ZrOSe in F-43m, No. 216 was studied in DFT-LDA, where its calculated band gap E<sub>g</sub> equals 0.8 eV.

GaAlNP in P3m1, No. 156 (at a pressure of 1.5 GPa) was studied in PBE+D3, where its volume per atom equals 16 Å3/atom.

Within GGA-PBE, MnZnS2 in Cm (+1% biaxial strain in the (001) plane) is found to have a longest Mn bond length in the first coordination shell of 2.415 Å and an out-of-plane strain ε<sub>⊥</sub> for the (001) orientation of -0.744 %.

Within GGA-PBEsol, Ga<sub>3</sub>AlN<sub>2</sub>As<sub>2</sub> in Cmm2, No. 35 ((001)-plane biaxial strain: +0.5%) is found to have a volume per atom of 16 Å3/atom.

Within GGA-PBEsol, orthorhombic ZnSiN2 in Pna21 is found to have an electron effective mass of 0.33 m_e.

Within GGA-PBE, LuNiSi in Pnma, No. 62 is found to have a formation energy per atom of -0.9 eV per atom.

In experiments on MnBr2 (P-3m1), the band gap is 5.1 eV (film, 2 layers, 1.7 K, scanning tunnelling spectroscopy). MnBr2 in C2/m (-0.8% biaxial strain in the (001) plane) was studied in DFT-LDA, where its calculated band gap E<sub>g</sub> equals 1.8 eV.

TiRuO<sub>4</sub> in Pmn2<sub>1</sub>, No. 31 (uniaxial [001] strain of -2.25%) was studied in MACE-MPA-0 (machine-learned potential), where its E<sub>strain</sub> equals 1.775 meV/atom and its uniaxial stress σ (positive in tension) equals -2.137 GPa.

Ti<sub>2</sub>Co<sub>12</sub>P<sub>7</sub> in P-6, No. 174 was studied in GGA-PBE, where its largest on-site spin moment equals 0.790 μ_B.

Within PET-OMat-S (machine-learned potential), Ag<sub>5</sub>AuSn<sub>2</sub> in Pmm2, No. 25 is found to have a bulk modulus B of 78 GPa.

Within r²SCAN, TaRuCN in P4/mmm, No. 123 (lattice parameters set to TaNbCN values) is found to have an average nearest-neighbour interatomic distance of 2.218 Å and a mean Ru-site bond distance (CN = 6) of 2.220 Å.

Within GGA-PBEsol, Cu<sub>2</sub>ZrP<sub>2</sub> in P-3m1, No. 164 (uniaxial [0001] strain of +1.2%) is found to have a volume per atom of 15 Å3/atom.

Measurements on unstrained RbBr (NaCl structure, Fm-3m) find a static permittivity of 4.87 (300 K, 500 Hz to 20 MHz). Within DFT-LDA, rubidium bromide (RbBr) in Pm-3m, No. 221 ((001)-plane biaxial strain: +2%) is found to have an ε(0) of 7.

Within MACE-MPA-0 (machine-learned potential), Cu<sub>3</sub>ZnO<sub>4</sub> in Imm2, No. 44 is found to have a lowest zone-center optical phonon frequency (negative if imaginary) of 77.52 cm^-1.

Within HSE06@PBE, a sheet of BiSb3Se4Te2 is found to have an electron affinity of 4.4 eV.

ordered Cd<sub>0.8</sub>Zn<sub>0.2</sub>O in I4/mmm, No. 139 was studied in r²SCAN (remark: doubtful: it includes the strain energy of another functional's geometry), where its formation energy per atom equals -1.3 eV per atom.